{"compound": "orthorhombic Al3 Cu2 Hf1 Ni1 Y2", "space_group": "Amm2", "method": "SevenNet-l3i5 (machine-learned potential)", "bulk modulus B_0 [GPa]": 92}
{"compound": "tetragonal tungsten oxytetrachloride (WOCl₄)", "space_group": "I4", "system": "(001) plane strained biaxially by -0.5%", "method": "r2SCAN+rVV10", "volume [Å^3/atom]": 22.9, "measured": "unstrained WOCl4 (I4): volume 23.94 Å³/atom (diffraction)"}
{"compound": "orthorhombic Cd1 Mg1 Te5 Zn3", "space_group": "Imm2", "method": "PBEsol", "transverse sound velocity v_t of the polycrystalline aggregate [km/s]": 1.840, "elastic-constant Debye temperature T_D [K]": 197.1}
{"compound": "ZnAl2O4 spinel", "space_group": "Fd-3m", "system": "-1.5% uniaxial strain along [110]", "method": "rigid-ion Morse (force field)", "lowest optical-branch frequency at the BZ center (negative for an imaginary mode) [cm⁻¹]": 191.2}